Computed values

lithium scandium tetrafluoride (LiScF4) (R-3m)
functional: DFT-PBEsol
cell volume per atom: 11.0 Å³/atom

WMoTe4 (P-6m2), biaxially strained by +4.5% in the (0001) plane
functional: rev-vdW-DF2
cell volume per atom: 27.1 Å³/atom

indium phosphide (InP)
functional: GFN1-xTB (tight binding)
cell volume per atom: 26.7 Å³/atom
experiment: volume 25.41 Å³/atom (diffraction)

PtPd2NiGe4 (Pm), -4.5% biaxial strain in the (001) plane
functional: AM05
cell volume per atom: 14.9 Å³/atom

Sr3ZnO4 (Pm-3m)
functional: MACE-MPA-0+D3(BJ) (machine-learned potential)
cell volume per atom: 15.6 Å³/atom

δ-hafnium nitride, at p = 1.5 GPa
functional: MACE-MPA-0 (machine-learned potential)
cell volume per atom: 11.6 Å³/atom
experiment: HfN (Fm-3m) at ambient pressure: volume 11.53 Å³/atom (diffraction)

YGaAl6N8 (Pm)
functional: PET-OMAD-S (machine-learned potential)
cell volume per atom: 11.4 Å³/atom

MnFe6Co (P4/mmm), P4/mmm-type order, 0% pairs of dissimilar atoms
functional: r²SCAN+rVV10
remark: doubtful
cell volume per atom: 11.8 Å³/atom